Computed values

Q: What does PET-OMAD-S (machine-learned potential) give for cubic thallium hexachlorostannate (No. 225)?
A: The volume is 26.8 Å³/atom.
Measurements on it find a volume of 27.53 Å³/atom (diffraction).